How well do first-principles methods describe L12 ScAl3?

Density. Calculations give 3.097 g/cm³ with PBEsol, 3.07 g/cm³ with MS2, 3.19 g/cm³ with LDA, 3.06 g/cm³ with r2SCAN, 3.08 g/cm³ with r2SCAN+rVV10 and 3.019 g/cm³ with PBE. Measurements give 3.032 g/cm³ (X-ray density).

Thermal expansion at 300 K. Calculations give 12.49 10⁻⁶/K with PBEsol, 14.91 10⁻⁶/K with PET-OMAD-S (machine-learned potential), 13.7 10⁻⁶/K with PBEsol, fully quasi-harmonic, 13 10⁻⁶/K with PBEsol, quasi-harmonic to first order, 12.3 10⁻⁶/K with r2SCAN and 13.37 10⁻⁶/K with PBE. In the lab it is 16 10⁻⁶/K (polycrystal, 298 to 1173 K, push-rod dilatometry).

Young's modulus. Calculations give 163.1 GPa with PBE, 181 GPa with HSE06, 176 GPa with SCAN, 187 GPa with PBE+D3, 186 GPa with r2SCAN, 182 GPa with AM05, 167 GPa with rev-vdW-DF2, 186 GPa with LDA, 181 GPa with revTPSS, 174.7 GPa with PBEsol, 188 GPa with PBE0, 158 GPa with optB88-vdW, 165.8 GPa with optB86b-vdW and 192 GPa with r2SCAN+D4. In the lab it is 166 GPa (L1_2, 298 K) and 164.2 GPa (polycrystal, ultrasonic pulse echo).

Lattice constant a. Calculations give 4.085 Å with vdW-DF-cx, 4.072 Å with r2SCAN+D4, 4.138 Å with RPBE, 4.086 Å with r2SCAN, 4.086 Å with PBE0, 4.13 Å with revPBE, 4.078 Å with revTPSS, 4.139 Å with vdW-DF2, 4.097 Å with rVV10, 4.072 Å with PBEsol, 4.032 Å with LDA, 4.091 Å with rev-vdW-DF2, 4.092 Å with HSE06 and 4.106 Å with PBE. Experiment gives 4.1 Å (Cu3Au type).

Formation energy. Calculations give -0.5 eV/atom with LDA, -0.474 eV/atom with PBEsol, -0.47 eV/atom with RPA, on the r2SCAN structure, -0.485 eV/atom with r2SCAN+D4, -0.456 eV/atom with PBE, -0.48 eV/atom with optB86b-vdW, -0.463 eV/atom with BLYP, -0.466 eV/atom with revTPSS, -0.481 eV/atom with r2SCAN, -0.485 eV/atom with r2SCAN+rVV10, -0.524 eV/atom with HSE06+D3, -0.461 eV/atom with SevenNet-0 (machine-learned potential), -0.488 eV/atom with HSE06 and -0.502 eV/atom with PBE0. Measurements give -174 kJ/mol, or -0.451 eV/atom (formation enthalpy, L12 ordered cubic, 300 K).

Shear modulus. Calculations give 66.2 GPa with optB88-vdW, 77.82 GPa with r2SCAN+SOC, 61 GPa with vdW-DF2, 68.82 GPa with PBE, 73.79 GPa with PBEsol, 77.3 GPa with HSE06, 80 GPa with r2SCAN, 81.8 GPa with LAK, 71.02 GPa with vdW-DF-cx, 79.8 GPa with PBE+D3, 74.5 GPa with SCAN, 80.7 GPa with PBE0, 65.94 GPa with PW91 and 79 GPa with LDA. In the lab it is 68.4 GPa (polycrystal, ultrasonic pulse echo) and 68 GPa (L1_2, 298 K).